Task: estimate the r²SCAN result for ScZr4In (Cmmm, no. 65) (remark: without LO-TO splitting).
Answer: ω_max(Γ) 202 cm⁻¹

Task: estimate the GGA-PBEsol result for Ta2WRu (Fm-3m, no. 225) (remark: doubtful).
Answer: near-Fermi-level density of states (DOS, window half-width ≈ 0.2 eV) 0.474 states/eV per atom and Fermi-surface average of vF 3.209 10⁵ m/s

Task: estimate the r²SCAN result for PbSiGe2 (Pmm2, no. 25).
Answer: cell volume per atom 26.2 Å³/atom

Task: estimate the GGA-PBEsol result for Ga3AlN2SbP (Cm, no. 8).
Answer: cell volume per atom 16.7 Å³/atom

Q: What does GGA-PBEsol give for HfPt4 (I4/m, no. 87)?
A: The near-Fermi-level density of states (DOS, window half-width ≈ 0.2 eV) is 0.982 states/eV per atom, the polycrystalline shear modulus in the Voigt-Reuss-Hill approximation is 81.50 GPa, the Young's modulus (Voigt–Reuss–Hill average) is 220.7 GPa, the elastic tensor component C11 is 360.4 GPa, the elastic tensor component C12 is 184.5 GPa and the elastic tensor component C13 is 211.2 GPa.

Task: estimate the r²SCAN result for Lu2Ge2O7 (C2/m, no. 12).
Answer: lowest optical-branch frequency at the BZ center (negative for an imaginary mode) 46.04 cm⁻¹, one-third of the trace of the high-frequency dielectric tensor 3.330 and orientationally averaged refractive index in the long-wavelength limit 1.825

Task: estimate the HSE03+SOC result for ordered MoGe0.5Si1.5 (C2, no. 5) (with the lattice vectors of Ti2GeSi3).
Answer: near-Fermi-level density of states (DOS, window half-width ≈ 0.2 eV) 0.064 states/eV per atom

In the lab, Na2TeO4 (Pbcn) shows a volume of 13.22 Å³/atom (diffraction).
Q: What does GGA-PBEsol give for Na2TeO4 (I-42m)?
A: The cell volume per atom is 19.4 Å³/atom.

Task: estimate the GGA-PBEsol result for ordered CdS0.5Se0.5 (P-4m2, no. 115) ((110) in-plane biaxial strain of +1.5%).
Answer: cell volume per atom 26.7 Å³/atom

In the lab, unstrained YTaO4 (C2/c) shows a band gap of 5.0 eV (transmittance).
Task: estimate the DD-PBE0 result for M'-YTaO4 (P2/c) (-1.5% biaxial strain in the (010) plane, other dimensions held).
Answer: calculated lowest direct band-gap energy E_dir 6.680 eV

Q: What does BLYP give for ordered Mg0.5Zn0.5S0.875Se0.125 (P3m1, no. 156)?
A: The calculated band-gap energy is 2.04 eV.

Q: What does r²SCAN give for AgCuCdSiTe4 (I-4, no. 82) ((110) in-plane biaxial strain of -1%)?
A: The cell volume per atom is 29.4 Å³/atom.

Task: estimate the LDA (VWN) result for Tl2CdZnF6 (P4/mmm).
Answer: calculated lowest direct band-gap energy E_dir 3.725 eV

Task: estimate the r²SCAN result for InAl3N3As (R3m, no. 160) ((0001) in-plane biaxial strain of +1.5%).
Answer: near-Fermi-level density of states (DOS, window half-width ≈ 0.2 eV) 0.087 states/eV per atom and average in-plane stress (tensile positive) 3.418 GPa

Task: estimate the MACE-MPA-0 (machine-learned potential) result for Cs2LaAgBr6 (Fm-3m, no. 225).
Answer: cell volume per atom 39.5 Å³/atom

Task: estimate the PBEsol+D3 result for Mg2CdTeO6 (R3).
Answer: calculated lowest direct band-gap energy E_dir 2.196 eV

Q: What does CHGNet 0.3.0 (machine-learned potential) give for Ni4Au (R-3m) (remark: without LO-TO splitting)?
A: The ω_max(Γ) is 275 cm⁻¹.

In experiments on In2O3 (cubic, Ia-3), the formation enthalpy is -925.79 kJ/mol (298.15 K).
Q: What does MACE-MPA-0 (machine-learned potential) give for In2O3 (P6_3/mmc, no. 194)?
A: The E_f is -1.67 eV atom⁻¹.

Task: estimate the HSE result for La2MnSn (R3m) (remark: not the ground state; without LO-TO splitting).
Answer: ω_max(Γ) 195 cm⁻¹

Q: What does HISS give for CoPt2Ni (P4/mmm, no. 123) (remark: doubtful; without LO-TO splitting)?
A: The ω_max(Γ) is 241 cm⁻¹.

Task: estimate the GGA-PBEsol result for In2AlSb3 (I-4m2).
Answer: bulk modulus 46 GPa

Q: What does LDA give for Cs2AgCl7 (I4/mmm, no. 139)?
A: The calculated band-gap energy is 0.55 eV.

Task: estimate the HISS result for HfCuIn (P6_3/mmc, no. 194).
Answer: near-Fermi-level density of states (DOS, window half-width ≈ 0.2 eV) 0.525 states/eV per atom

Q: What does GGA-PBEsol give for Mg2NbPd3 (P4/mmm) (+2% biaxial strain in the (100) plane, other dimensions held)?
A: The lowest optical-branch frequency at the BZ center (negative for an imaginary mode) is 75.75 cm⁻¹.

Task: estimate the r²SCAN result for ordered Rb0.5K0.5CdSb (P-3m1, no. 164).
Answer: hole conductivity effective mass (directional harmonic mean) 0.075 m_0

Task: estimate the GGA-PBEsol result for Lu5In (P4/mmm, no. 123) (with the lattice vectors of Y5In).
Answer: mean NN distance 3.392 Å and ⟨dNN⟩ (Lu site, 12-fold coordination) 3.486 Å

Task: estimate the r²SCAN result for ordered MnS0.25Se0.25Te0.5 (R3m, no. 160) (with the lattice vectors of Zn4SSeTe2).
Answer: total magnetic moment per atom 2.48 μB per atom

Task: estimate the r²SCAN result for In4PAs3 (P3m1).
Answer: E_f -0.38 eV atom⁻¹

Q: What does GGA-PBEsol give for WPt3Cu2 (P4/mmm, no. 123)?
A: The elastic tensor component C33 is 291.8 GPa, the elastic tensor component C44 is 132.9 GPa, the isotropically averaged Drude plasma energy is 5.483 eV, the basal-plane Drude plasma energy ħω_p is 5.884 eV, the free-carrier plasma energy in the c direction is 4.577 eV and the ρ × λ (directional average) is 9.165 10⁻¹⁶ Ω m².

Q: What does GGA-PBEsol give for ordered Si0.5Ge0.25Sn0.25 (Cm, no. 8) ([010] axis strained uniaxially by -0.5%)?
A: The E(ε) − E(0) is 0.200 meV/atom and the uniaxial stress (tension positive) is -0.500 GPa.

Q: What does rev-vdW-DF2 give for TaWPd2 (P4mm, no. 99)?
A: The near-Fermi-level density of states (DOS, window half-width ≈ 0.2 eV) is 1.120 states/eV per atom and the Fermi-surface average of vF is 2.649 10⁵ m/s.

Q: What does r²SCAN give for CsKCd2SPo2 (Cm) (+3.6% biaxial strain in the (001) plane) (remark: without LO-TO splitting)?
A: The ω_max(Γ) is 291 cm⁻¹.